Calculated properties

At the DFT (PBEsol) level, monoclinic SrMg4O5 (#12) ((001) in-plane biaxial strain of +3%) shows a direction-averaged hole mass mh (harmonic mean) of 0.856 m_0, an E_strain of 11.34 meV atom⁻¹ and a mean biaxial stress (tension positive) of 5.297 GPa.
In the lab, PbO2 (Pbcn) shows a = 4.948, b = 5.951, c = 5.497 Å (diffraction, on the paper's own axes). In the lab, PbO2 (α (columbite type), Pbcn) at ambient pressure shows a density of 9.75 g/cm³. At the r2SCAN meta-GGA level, alpha-PbO2 (Pbcn) (at 6 GPa) shows a lattice constant a of 5.060 Å, a b lattice parameter of 5.777 Å, a c lattice constant of 5.385 Å, a crystallographic density Dx of 10.09 g/cm^3, an average nearest-neighbor distance of 2.110 Å and a minimum distance from O to its nearest neighbors of 2.110 Å.
According to r2SCAN+D3(BJ), rhombohedral lithium scandium oxide (#166) has a lowest zone-center optical phonon frequency (negative if imaginary) of -145.7 cm^-1, a mean high-frequency relative permittivity of 3.456, an orientationally averaged refractive index in the long-wavelength limit of 1.859 and a birefringence (ne − no) of -0.271.
According to r2SCAN meta-GGA, orthorhombic AuIn (#62) has a lattice constant a of 6.857 Å, a b lattice parameter of 3.972 Å, a c lattice constant of 6.247 Å, a crystallographic density Dx of 12.17 g/cm^3, an average nearest-neighbor distance of 2.810 Å and a minimum distance from Au to its nearest neighbors of 2.810 Å.
At the rigid-ion Morse (force field) level, tetragonal barium lithium orthosilicate (#121) (+2% biaxial strain parallel to (100), zero out-of-plane strain) shows an E_strain of 4.982 meV atom⁻¹ and a mean biaxial stress (tension positive) of 3.012 GPa.
When TiSe2 (1T, normal state (1x1x1), P-3m1) is measured, the band gap is 0.08 eV (300 K, ARPES). At the rMS-RPBEl level, rhombohedral titanium(IV) selenide (#166) shows a computed band gap Eg of 0.0 eV.
At the HSE06 hybrid DFT level, Y2CoIr2Au (C2/m) shows a volume of 18 Å3/atom.
According to PET-OMat-S (machine-learned potential), rhombohedral Y2IrCu3 (#166) has a single-crystal elastic constant C44 of 47.14 GPa, a VRH Poisson's ratio of 0.344, a longitudinal acoustic velocity (polycrystalline average) of 4.205 km s⁻¹, a vt (polycrystal) of 2.048 km s⁻¹ and a ΘD (elastic) of 266.1 K.
According to r2SCAN meta-GGA, triclinic Ag2Al2S2TeSe (#1) (50% unlike-species pairs, P1 ordering) has an E − E(P1 order, 67% unlike pairs) of 175.9 meV atom⁻¹.
At the HSE06 hybrid DFT level, monoclinic Sc5Ga4 (#12) shows a volume of 20 Å3/atom.
According to r2SCAN meta-GGA, tetragonal VNbO4 (#113) has a maximum local spin moment of 1.799 Bohr magnetons.
At the PET-OMat-S (machine-learned potential) level, tetragonal Au5CoNi2 (#139) shows a formation enthalpy of 0.2 eV per atom.
At the r2SCAN meta-GGA level, trigonal ScInS2 (#164) shows a bulk elastic modulus of 52 GPa.
According to PET-OMat-S (machine-learned potential), Cs2Cu2ZrTe4 (C222) has a volume of 35 Å3/atom.
According to rSCAN, Al3NiRh (P3m1) has a computed band gap Eg of 0.0 eV.
According to MS1, tetragonal K5AgO2Se (#123) (uniaxially strained by -1% along [001]) has a computed band gap Eg of 2.0 eV.
At the HSE12 level, tetragonal W2FePt9 (#123) shows a computed band gap Eg of 0.0 eV.
Experiment gives unstrained HfSe2 (CdI2 type, P-3m1) a band gap of 1.13 eV (indirect, optical absorption). According to B1WC, CdI2-type hafnium(IV) selenide (uniaxial [1-100] strain of +4.5%, laterally clamped) has a computed band gap Eg of 1.3 eV.
According to r2SCAN+D3(BJ), hexagonal krypton (#194) (uniaxially strained by +1% along [1-100]) has a volume of 47 Å3/atom.
At the PET-MAD-S 1.6 (machine-learned potential) level, orthorhombic AuSbTe2 (#38) shows a formation enthalpy of -0.1 eV per atom.
At the DFT (PBEsol) level, orthorhombic La3Pd4Ag4 (#71) (lattice parameters set to La3Pd4Zn4 values) shows a ΘD (elastic) of 191.1 K.
According to N12, rhombohedral Al4B3N6P (#160) (remark: doubtful: the gap is so narrow that the bands may be inverted) has a direction-averaged hole mass mh (harmonic mean) of 0.389 m_0.
At the vdW-DF-cx level, orthorhombic NbCo (#62) shows an electronic DOS in a window of about ±0.4 eV centered on the Fermi energy of 1.058 states/eV per atom.
At the HSE06+BSE level, tetragonal MgTl2CdF6 (#123) (at a pressure of 12 GPa) shows a refractive index n at 589 nm with electron-hole interaction of 1.940.